At the GGA-PBEsol level, a (001)-oriented surface of MoPt2-type VPt₂ (film 4.2 angstroms in thickness) shows a D(E) averaged from about 0.2 eV below to about 0.2 eV above EF of 1.876 states/eV per atom.
According to r²SCAN, a (100)-oriented surface of PdNiGeSi [Pmn2₁] (film 5.0 angstroms in thickness) has a surface energy of 1.33 J/m2.
At the LDA level, a neutral Sb vacancy in InSbSeTe₂ [R3m] (35-site supercell, all Δμ = 0 relative to the elemental phases) (remark: doubtful: it includes the strain energy of another functional's geometry) shows a formation enthalpy of 1.87 eV.
At the HSE06@PBE level, N at the O position (site 3 of 3) in Sr₂CaTeO₆ [P2₁/c] (8.33% N doping) (remark: doubtful) shows a computed largest energy gap near the Fermi level of 1.877 eV. When undoped Sr2CaTeO6 (monoclinic double perovskite, P21/c) is measured, the band gap is 3.75 eV (ceramic, UV-vis diffuse reflectance).
At the MACE-MPA-0 (machine-learned potential) level, ordered W₀.₇₅Mo₀.₂₅Si₂ [Cmmm] shows a ΔHf of -0.40 eV atom⁻¹.
According to GGA-PBEsol, SnSi₅ [P3m1] has a ΔHf of 0.10 eV atom⁻¹.
At the GGA-PBE level, a (110)-oriented surface of ZnTe (film 4.4 angstroms in thickness) shows a surface energy of 0.19 J/m2. Measurements on the (110) surface of ZnTe (F-43m) find a surface energy of 0.56 J/m² ((110) face, fracture energy, fracture experiments).
According to GGA-PBEsol, WRuO4 [Cmmm] has an a-axis length of 6.764 Å, a unit cell dimension b of 6.843 Å, a lattice parameter c of 2.782 Å, a ρ of 8.999 g/cc, an avg. NN distance rNN of 1.958 Å and a smallest interatomic separation of 1.927 Å.
According to optB88-vdW, β-Si₃N₄ [P6₃/m] has a computed largest energy gap near the Fermi level of 4.503 eV and a computed energy of the lowest unoccupied state relative to the highest occupied state of 4.503 eV. Experiment gives Si3N4 (amorphous) a band gap of 5.0 eV (298 K).
At the r²SCAN level, As substituting for P in BaIr2P2 [I4/mmm] (10% As) shows a D(E) averaged from about 0.4 eV below to about 0.4 eV above EF of 0.441 states/eV per atom.
According to Buckingham (force field), a (001)-oriented surface of rutile TiO₂ [P4₂/mnm] (film 14.6 angstroms in thickness) has a surface energy of 2.41 J/m2. In the lab, TiO2 (rutile, P42/mnm) shows a mean surface energy of 2.2 J/m² (anhydrous surface).
According to PBE+D3(BJ), a sheet of SO6I2 [C2/c] (1 layer) has a hole conductivity effective mass (directional harmonic mean) of 0.820 m_0.
According to LDA, Cl at the Se position (next to 3 Ga) in ordered In₀.₇₅Ga₀.₂₅Te₀.₅Se₀.₅ [P3m1] (site fraction 1/8) (remark: doubtful) has a net magnetic moment of the simulation cell (spin only) of 0.011 Bohr magnetons and a maximum atom-resolved spin moment of 0.001 Bohr magnetons.
According to GGA-PBE, Cs₂AgInBrCl₅ [I4mm] (remark: doubtful: it includes the strain energy of another functional's geometry) has a formation energy referenced to the Fm3̄m phases of Cs₂AgInCl₆ and Cs₂AgInBr₆ of 3.046 meV per atom.
According to LDA (VWN), Ge substituting for Si in Co2FeSi [Fm-3m] (12.5% Ge) has a net magnetic moment of the simulation cell (spin only) of 42.01 Bohr magnetons and a maximum atom-resolved spin moment of 2.701 Bohr magnetons.
At the GGA-PBEsol level, KRbSn2O3 [R-3m] (remark: doubtful: the cell and its end members may not have kept one structure) shows a formation energy referenced to the R3̄m phases of Rb₂Sn₂O₃ and K₂Sn₂O₃ of 4.029 meV per atom.